Computed values

With PET-OMat-S+D3(BJ) (machine-learned potential), we obtain for Ga3Al3TeSe2S3 in P31m (+2% biaxial strain in the (0001) plane) (remark: without LO-TO splitting) a highest Γ-point phonon frequency of 406 cm^-1.

With HSE06 hybrid DFT, we obtain for stannous chloride in C2/m ((100) plane strained biaxially by +1.2%) a calculated band gap Eg of 2.72 eV. In the lab, unstrained SnCl2 (Pnma) shows a band gap of 3.9 eV (300 K, diffuse reflectance).

Calculations on ordered LiCl₀.₅I₀.₅ in I4̄2d ((001) plane strained biaxially by -3%) with DFT (PBEsol) yield an average volume per atom of 24.9 Å^3/atom.

With PET-OMat-S (machine-learned potential), we obtain for Ga5AlP4Sb2 in Pmm2 a heat of formation of -0.30 eV per atom.